| compound | space group | case | theory | remark | result | observed |
|---|---|---|---|---|---|---|
| Hf3ZrTiSe10 | Cm | sheet, 1 layer | HSE06+D3 | - | avg. NN distance rNN 2.627 angstrom; distance between the outermost atomic planes 3.177 angstrom; a 3.719 angstrom; b-axis lattice constant 32.12 angstrom | - |
| stannite SnCu2MgSe4 | - | neutral Va_Se, 32 atoms/cell | revPBE0 | - | theoretical largest energy gap near the Fermi level 1.752 eV; theoretical highest occupied to lowest unoccupied eigenvalue gap 1.752 eV | - |
| Heusler Fe2MnSi | - | - | DFT (PBEsol) | - | a 5.522 angstrom | a = 5.664 Å (L2_1 full Heusler, 300 K, powder XRD) |
| Ti3GeO8 | Cmmm | neutral Va_O (site 2 of 3), 24 atoms/cell | DFT (PBEsol) | - | theoretical largest energy gap near the Fermi level 1.901 eV; theoretical highest occupied to lowest unoccupied eigenvalue gap 0.000 eV | - |
| ZrGa2-type Al2Ti | - | vanadium on the Al site (site 1 of 3), site fraction 1/24 | DFT (PBEsol) | - | electronic DOS in a window of about ±0.4 eV centered on the Fermi energy 0.569 states/eV per atom; DOS spin polarization near EF -0.63 %; max. atomic spin moment ms 0.140 Bohr magnetons | - |
| CuAsO4 (100) surface | I4_1md | slab thickness = 9.5 Å | DFT (PBEsol) | - | valence band maximum below the vacuum level 7.45 eV | - |
| Si4CSnGe2 | Cm | - | DFT (PBEsol) | - | electronic DOS in a window of about ±0.4 eV centered on the Fermi energy 0.176 states/eV per atom; Voigt–Reuss–Hill shear modulus 41.50 GPa; Young's modulus (Voigt–Reuss–Hill average) 107.0 GPa; frequency of the highest optical mode at Γ in the computed cell 619.6 cm-1; Poisson's ratio (Hill) 0.289; estimated Vickers hardness (empirical correlation) 6.266 GPa | - |
| SnIn2SrO6 | - | thin (11-20)-oriented layer, thickness ≈ 11 Å, indices referred to the ordered cell | hybrid DFT (HSE06) | - | electron affinity χ 4.21 eV | - |
| Sc4CS3 | I4/mmm | (100) surface, 5.0 Å film | DFT (r2SCAN) | - | E_vac − EF 2.93 eV | - |
| arsenic trioxide (As2O3) | - | Ge_As (site 2 of 2) in a sheet, site fraction 1/8 | hybrid DFT (HSE06) | - | a 4.694 angstrom; b-axis lattice constant 8.318 angstrom; distance between the outermost atomic planes 2.162 angstrom; average distance from the dopant site to its 3 nearest neighbors 1.786 angstrom; relative change in area per atom 1.062 % | - |
| monoclinic lanthanum vanadate | - | In_V, 25% In substitution | hybrid DFT (HSE06) | - | average distance from the dopant site to its 4 nearest neighbors 2.106 angstrom; change in average atomic volume 6.115 % | - |
| Hg5ZnTe6 | Pmm2 | - | DFT (PBEsol) | - | theoretical highest occupied to lowest unoccupied eigenvalue gap 0.000 eV | - |
| LiYW2O8 | P2/c | neutral W-on-Y antisite, 48-atom cell | hybrid DFT (HSE06) | - | theoretical largest energy gap near the Fermi level 2.971 eV; theoretical highest occupied to lowest unoccupied eigenvalue gap 1.603 eV; net spin magnetization integrated over the cell 3 Bohr magnetons | - |
| PtPdIn | C2/m | (010) surface, 8.2 Å film | MS0 | doubtful: it includes the strain energy of another functional's geometry | surface energy σ 1.50 J/m2 | - |
| PtMg2Sr (001) surface | Cmcm | slab thickness = 16.2 Å | vdW-DF-C09 | - | electronic DOS in a window of about ±0.2 eV centered on the Fermi energy 0.490 states/eV per atom | - |
| PtCoSr2O6 | - | thin (100)-oriented layer, ~8 Å thick, outermost O replaced by Se | DFT-LDA | - | electronic DOS in a window of about ±0.2 eV centered on the Fermi energy 0.730 states/eV per atom; DOS spin polarization near EF -20.83 %; max. atomic spin moment ms 2.252 Bohr magnetons | - |